In<sub>7</sub>Pd<sub>2</sub>Sc in I4/mmm; r2SCAN; lattice constant a: 4.555 Å; c: 21.32 Å
Ag<sub>2</sub>Al<sub>2</sub>La in I4/mmm, In<sub>Ag</sub>, dopant: In, 25%; r2SCAN; lattice constant a: 4.477 Å; c: 10.97 Å; average distance from the dopant site to its 4 nearest neighbors: 2.757 Å; per-atom volume change ΔV/V<sub>0</sub>: 2.205 %
Cd<sub>2</sub>Pb<sub>2</sub>S<sub>3</sub>Te in Pm; r2SCAN; lattice constant a: 7.361 Å; cell parameter along the b axis: 4.297 Å; c: 7.680 Å
In<sub>2</sub>O<sub>7</sub>Si<sub>2</sub> in C2/m, Hg<sub>In</sub>, substituted fraction x = 1/6; r2SCAN; lattice constant a: 6.715 Å; cell parameter along the b axis: 8.668 Å; c: 4.709 Å; average distance from the dopant site to its 6 nearest neighbors: 2.319 Å; per-atom volume change ΔV/V<sub>0</sub>: 1.131 %
Nb<sub>2</sub>S<sub>7</sub>TeW<sub>2</sub> in Cm, Bi<sub>Nb</sub> (6-fold site), substituted fraction x = 1/8; r²SCAN+D3(BJ); lattice constant a: 26.01 Å; cell parameter along the b axis: 3.269 Å; c: 5.807 Å; average distance from the dopant site to its 6 nearest neighbors: 2.701 Å; per-atom volume change ΔV/V<sub>0</sub>: 2.358 %
inverse Heusler Mn2CoGe in F-43m, Fe substituting for Ge, 1 in 8; PBEsol (remark: doubtful); lattice constant a: 5.643 Å; average distance from the dopant site to its 8 nearest neighbors: 2.390 Å; per-atom volume change ΔV/V<sub>0</sub>: -0.269 %
Pb<sub>4</sub>Se<sub>2</sub>SnTe<sub>3</sub> in C2/m, As<sub>Te</sub> (site 2 of 2), substituted fraction x = 1/9; r2SCAN (remark: doubtful: the cells may differ in a second way, such as a distortion that only some of them made, so their differences needn't come from the stated change); lattice constant a: 7.864 Å; cell parameter along the b axis: 4.450 Å; c: 18.31 Å; average distance from the dopant site to its 6 nearest neighbors: 3.011 Å; per-atom volume change ΔV/V<sub>0</sub>: -1.252 %
F<sub>6</sub>SnZn in R-3, Pb<sub>Sn</sub>, substituted fraction x = 1/4; r2SCAN; lattice constant a: 5.146 Å; c: 14.04 Å; average distance from the dopant site to its 6 nearest neighbors: 2.074 Å; per-atom volume change ΔV/V<sub>0</sub>: 1.036 %
Hf<sub>3</sub>NiRu<sub>2</sub> in P4/mmm; PBEsol; lattice constant a: 3.180 Å; c: 9.613 Å; volumetric mass density: 13.60 g/cm3; average nearest-neighbor distance ⟨d<sub>NN</sub>⟩: 2.755 Å; average distance d<sub>avg</sub> from Hf to the 8 nearest atoms: 2.761 Å
ordered Mg<sub>0.6</sub>Zn<sub>0.4</sub> in C2/m, Al<sub>Zn</sub>, substituted fraction x = 1/12; r2SCAN; lattice constant a: 8.979 Å; cell parameter along the b axis: 5.533 Å; c: 4.460 Å; average distance from the dopant site to its 10 nearest neighbors: 2.903 Å; per-atom volume change ΔV/V<sub>0</sub>: 0.818 %
B11 AuTi; r2SCAN; lattice constant a: 3.325 Å; c: 6.087 Å; vs experiment: a = 3.335, c = 6.028 Å
Ag<sub>2</sub>Ca<sub>3</sub>Pd<sub>7</sub> in C2/m; r2SCAN; lattice constant a: 9.383 Å; cell parameter along the b axis: 5.417 Å; c: 9.420 Å
B<sub>20</sub>Na<sub>3</sub> in P2/m, C<sub>B</sub> (site 2 of 6), substituted fraction x = 1/40; r2SCAN; lattice constant a: 5.680 Å; cell parameter along the b axis: 4.078 Å; c: 9.725 Å; average distance from the dopant site to its 5 nearest neighbors: 1.664 Å; per-atom volume change ΔV/V<sub>0</sub>: -1.265 %
Se<sub>4</sub>SnZr in P2/c; HSE06+D3; lattice constant a: 6.394 Å; cell parameter along the b axis: 7.671 Å; c: 6.567 Å; volumetric mass density: 5.422 g/cm3; average nearest-neighbor distance ⟨d<sub>NN</sub>⟩: 2.648 Å; cell angle beta (conventional cell): 90.86 °
ilmenite-type ZnTiO3 in R-3; r2SCAN; lattice constant a: 5.082 Å; c: 13.89 Å; vs experiment: a = 5.077, c = 13.92 Å (ecandrewsite (ilmenite type), powder)
BaMgSi in Pnma, Cu<sub>Mg</sub>, substituted fraction x = 1/8; PBEsol; lattice constant a: 8.092 Å; cell parameter along the b axis: 4.677 Å; c: 8.395 Å; average distance from the dopant site to its 4 nearest neighbors: 2.635 Å; per-atom volume change ΔV/V<sub>0</sub>: -0.803 %
karrooite (MgO<sub>5</sub>Ti<sub>2</sub>) in Cmcm, Se<sub>O</sub> (next to 1 Mg and 3 Ti), substituted fraction x = 1/30; HSE06; lattice constant a: 3.812 Å; cell parameter along the b axis: 9.766 Å; c: 10.00 Å; average distance from the dopant site to its 4 nearest neighbors: 2.452 Å; per-atom volume change ΔV/V<sub>0</sub>: 3.219 %
Se<sub>5</sub>Sr<sub>4</sub>Y in I4/m, Hf<sub>Sr</sub>, substituted fraction x = 1/16; r2SCAN; lattice constant a: 9.633 Å; c: 6.105 Å; average distance from the dopant site to its 6 nearest neighbors: 2.879 Å; per-atom volume change ΔV/V<sub>0</sub>: -2.345 %
Mg<sub>2</sub>S<sub>3</sub>SeZn<sub>2</sub> in R3m, Li<sub>Zn</sub> (next to 4 S), substituted fraction x = 1/8; r2SCAN; lattice constant a: 3.930 Å; c: 39.26 Å; average distance from the dopant site to its 4 nearest neighbors: 2.421 Å; per-atom volume change ΔV/V<sub>0</sub>: 0.032 %
CuNiTe, (001)-oriented film, ≈12-Å-thick layer, indices in the ordered crystal's lattice basis; PBEsol; lattice constant a: 4.016 Å; average nearest-neighbor distance ⟨d<sub>NN</sub>⟩: 2.518 Å; vertical height h between the lowest and highest atoms: 9.172 Å
Hf<sub>3</sub>N<sub>4</sub>Zr<sub>2</sub> in C2/m; r2SCAN; lattice constant a: 10.62 Å; cell parameter along the b axis: 3.205 Å; c: 7.938 Å; cell angle beta (conventional cell): 119.1 °
O<sub>4</sub>ScW in Cmmm; r2SCAN; lattice constant a: 6.654 Å; cell parameter along the b axis: 6.939 Å; c: 3.009 Å; volumetric mass density: 6.998 g/cm3; average nearest-neighbor distance ⟨d<sub>NN</sub>⟩: 1.971 Å; shortest nearest-neighbor distance: 1.901 Å
Cu3PSe4 in Pmn21, Cd substituting for Cu (site 1 of 2), 1 in 12; r2SCAN; lattice constant a: 7.829 Å; cell parameter along the b axis: 6.697 Å; c: 6.415 Å; average distance from the dopant site to its 4 nearest neighbors: 2.656 Å; per-atom volume change ΔV/V<sub>0</sub>: 3.056 %
NbFeS5 in P21/m; rVV10; lattice constant a: 8.755 Å; cell parameter along the b axis: 3.387 Å; c: 9.594 Å; volumetric mass density: 3.952 g/cm3; average nearest-neighbor distance ⟨d<sub>NN</sub>⟩: 2.259 Å; cell angle beta (conventional cell): 114.1 °
GeY<sub>2</sub> in P31m; r2SCAN; lattice constant a: 7.920 Å; c: 4.268 Å
Al<sub>5</sub>Ti<sub>2</sub> in I4/mmm; r2SCAN; lattice constant a: 2.831 Å; c: 28.20 Å
Bi<sub>3</sub>SbTe<sub>6</sub> in P2<sub>1</sub>/m, Si<sub>Bi</sub> (site 2 of 3), substituted fraction x = 1/12; r2SCAN; lattice constant a: 13.15 Å; cell parameter along the b axis: 4.352 Å; c: 13.49 Å; average distance from the dopant site to its 6 nearest neighbors: 2.947 Å; per-atom volume change ΔV/V<sub>0</sub>: -1.644 %
Zr6FeZn in C2/m; r2SCAN; lattice constant a: 6.471 Å; cell parameter along the b axis: 6.471 Å; c: 8.447 Å
ordered AlAs<sub>0.8</sub>Sb<sub>0.2</sub> in Imm2; r2SCAN; lattice constant a: 4.084 Å; cell parameter along the b axis: 20.44 Å; c: 5.770 Å; volumetric mass density: 3.835 g/cm3; average nearest-neighbor distance ⟨d<sub>NN</sub>⟩: 2.478 Å; average distance d<sub>avg</sub> from As to the 4 nearest atoms: 2.472 Å
GeO<sub>4</sub>Zr in I4<sub>1</sub>/a, Ga<sub>Zr</sub>, substituted fraction x = 1/8; r2SCAN; lattice constant a: 4.848 Å; c: 10.64 Å; average distance from the dopant site to its 8 nearest neighbors: 2.182 Å; per-atom volume change ΔV/V<sub>0</sub>: -0.585 %
scheelite HoO<sub>4</sub>V; PBEsol; lattice constant a: 5.002 Å; c: 11.08 Å; volumetric mass density: 6.705 g/cm3; average nearest-neighbor distance ⟨d<sub>NN</sub>⟩: 1.826 Å; shortest nearest-neighbor distance: 1.724 Å; vs experiment: a = 5.021, c = 11.209 Å (powder, X-ray diffraction)
CoSiTi in P-62m, Ni<sub>Co</sub>, substituted fraction x = 1/9; r2SCAN; lattice constant a: 5.982 Å; c: 3.700 Å; average distance from the dopant site to its 12 nearest neighbors: 2.629 Å; per-atom volume change ΔV/V<sub>0</sub>: 0.190 %